{"compound": "wurtzite magnesium telluride", "space_group": "P63mc, No. 186", "measured": "volume 32.42 Å³/atom (diffraction)", "method": "PBE0", "mean atomic volume [A^3/atom]": 33.8}
{"compound": "gamma-CuBr", "space_group": "F-43m", "measured": "a = 5.68 Å (cubic)", "method": "r2SCAN+rVV10", "cell parameter a [Å]": 5.617}
{"compound": "beta-sodium ferrite", "measured": "NaFeO2 (R-3m): saturation moment per atom 1.25 μB (in a saturating field, pulsed-field magnetization to 25 T)", "method": "HSE06+D3", "remark": "in its own antiferromagnetic order", "magnetization M [μB/atom]": 0.00}
{"compound": "post-perovskite calcium iridate", "measured": "volume 11.34 Å³/atom (298 K, diffraction)", "method": "r2SCAN+D4", "mean atomic volume [A^3/atom]": 11.2}
{"compound": "γ-CuTi-type ZrAg", "method": "r2SCAN-L", "E_form [eV atom⁻¹]": -0.10}
{"compound": "ZrTe3O8", "space_group": "Ia-3, No. 206", "measured": "static permittivity 67.5 (ceramic, at 4 GHz)", "method": "DFT-LDA", "εs": 69.7}
{"compound": "SrTa2O6", "space_group": "Pnma", "measured": "volume 13.12 Å³/atom (diffraction)", "method": "BEEF-vdW", "mean atomic volume [A^3/atom]": 13.6}
{"compound": "La2Zr2O7", "space_group": "Fd-3m", "measured": "a = 10.786 Å (pyrochlore, single crystal, X-ray diffraction)", "method": "SCAN", "cell parameter a [Å]": 10.798}
{"compound": "half-Heusler MnPtSn", "space_group": "F-43m, No. 216", "method": "revPBE+D3", "E_form [eV atom⁻¹]": -0.24}
{"compound": "GdIr2", "space_group": "Fd-3m", "measured": "formation enthalpy -210 kJ/mol, or -0.71 eV/atom (powder, direct synthesis calorimetry)", "method": "r2SCANh", "E_form [eV atom⁻¹]": -0.84}
{"compound": "tetragonal BiOI", "space_group": "P4/nmm", "system": "on the r2SCAN+rVV10 structure", "measured": "band gap 1.8 eV", "method": "QSGW with the vertex", "calculated band gap [eV]": 2.69}
{"compound": "Ni2VGa", "space_group": "Fm-3m", "method": "BLYP", "E_form [eV atom⁻¹]": -0.21}
{"compound": "rutile manganese(II) fluoride", "space_group": "P42/mnm, No. 136", "measured": "C33 162.8 GPa (rutile, single crystal, ultrasonic light diffraction), C44 30.9 GPa (rutile, single crystal, resonance frequency), C66 69.4 GPa (rutile, single crystal, resonance frequency)", "method": "r²SCAN", "elastic tensor component C33 [GPa]": 169, "elastic tensor component C44 [GPa]": 28.2, "elastic tensor component C66 [GPa]": 72.3}
{"compound": "scacchite (MnCl2)", "space_group": "R-3m", "method": "AM05", "remark": "it relaxed far from the starting structure", "calculated band gap [eV]": 2.04}
{"compound": "CdCl2-type cobalt(II) chloride", "space_group": "R-3m, No. 166", "system": "using the Hubbard-U-corrected r2SCAN-rVV10 structure", "method": "r2SCAN+U+rVV10 with independent particles and G0W0's gap", "high-frequency dielectric constant": 3.76}
{"compound": "zinc-blende AlP", "space_group": "F-43m", "measured": "formation enthalpy -166.5 kJ/mol (single crystal, 298 K)", "method": "r2SCANh", "E_form [eV atom⁻¹]": -0.77}
{"compound": "RbBi2", "space_group": "Fd-3m, No. 227", "measured": "a = 9.601 Å (C15 Cu2Mg type)", "method": "r2SCAN0", "cell parameter a [Å]": 9.603}
{"compound": "sphalerite zinc telluride", "system": "after r2SCAN+rVV10 structural relaxation", "measured": "refractive index 2.99 (cubic, at 633 nm)", "method": "r2SCAN with spin-orbit coupling", "remark": "by independent particles and with the shift to HSE06's gap, at long wavelengths", "refractive index (RI)": 2.73, "birefringence": 0.000}
{"compound": "rock-salt SrS", "space_group": "Fm-3m", "measured": "smallest direct gap 4.83 eV (NaCl type, single crystal, 2 K, direct gap at X point)", "method": "r2SCAN+D4", "calculated minimum vertical gap between the valence and conduction bands [eV]": 3.38}
{"compound": "zinc-blende magnesium sulfide", "measured": "MgS (Fm-3m): volume 17.61 Å³/atom (diffraction)", "method": "r²SCAN", "mean atomic volume [A^3/atom]": 22.7}
{"compound": "Ga2SnGeS6", "space_group": "Fdd2, No. 43", "method": "vdW-DF-cx", "E_form [eV atom⁻¹]": -0.53}
{"compound": "BaAg2SnS4", "space_group": "I222", "measured": "a = 6.885, b = 7.122, c = 8.136 Å (single crystal, single-crystal X-ray diffraction, on the paper's own axes)", "method": "vdW-DF-cx", "cell parameter a [Å]": 6.813, "b [Å]": 7.136, "cell parameter along the c axis [Å]": 8.021}
{"compound": "brucite (magnesium hydroxide)", "system": "after r2SCAN+rVV10 structural relaxation", "measured": "volume 8.20 Å³/atom (diffraction)", "method": "AFQMC", "remark": "in a supercell of 15 atoms, carried to the infinite crystal by the RPA", "mean atomic volume [A^3/atom]": 8.1}
{"compound": "zinc selenite (ZnSeO3)", "space_group": "Pbca, No. 61", "measured": "a = 6.225, b = 11.976, c = 7.188 Å (diffraction, on the paper's own axes)", "method": "vdW-DF-cx", "cell parameter a [Å]": 6.209, "b [Å]": 12.023, "cell parameter along the c axis [Å]": 7.124}
{"compound": "YSi2", "space_group": "P6/mmm", "measured": "volume 17.71 Å³/atom (diffraction)", "method": "MS2", "mean atomic volume [A^3/atom]": 18.8}
{"compound": "epsilon-Cu3Sn", "space_group": "Cmcm", "measured": "a = 5.521, b = 47.781, c = 4.334 Å (293 K, diffraction, on the paper's own axes)", "method": "HSE", "cell parameter a [Å]": 5.397, "b [Å]": 48.746, "cell parameter along the c axis [Å]": 4.371}
{"compound": "strontium nitrate (Sr(NO3)2)", "space_group": "Pa-3, No. 205", "measured": "static permittivity 5.33 (cubic, at 167 kHz)", "method": "DFT-LDA", "εs": 5.6}
{"compound": "BaGa2Ge2O8", "space_group": "P21/c, No. 14", "method": "HSE", "high-frequency dielectric constant": 2.74}
{"compound": "rock-salt YSb", "space_group": "Fm-3m", "measured": "volume 29.28 Å³/atom (diffraction)", "method": "BEEF-vdW", "mean atomic volume [A^3/atom]": 30.2}
{"compound": "antifluorite potassium selenide", "measured": "volume 37.69 Å³/atom (diffraction)", "method": "vdW-DF-cx", "mean atomic volume [A^3/atom]": 37.4}
{"compound": "KInSe2", "space_group": "C2/c", "measured": "volume 31.17 Å³/atom (diffraction)", "method": "HSE", "mean atomic volume [A^3/atom]": 32.5}
{"compound": "L12 Zr3Al", "measured": "Young's modulus 135 GPa (L1_2)", "method": "rVV10", "G (polycrystalline average) [GPa]": 55.8, "aggregate Young's modulus [GPa]": 141, "effective isotropic Poisson ratio": 0.267, "elastic tensor component C11 [GPa]": 148, "elastic tensor component C12 [GPa]": 77.7, "elastic tensor component C13 [GPa]": 77.7}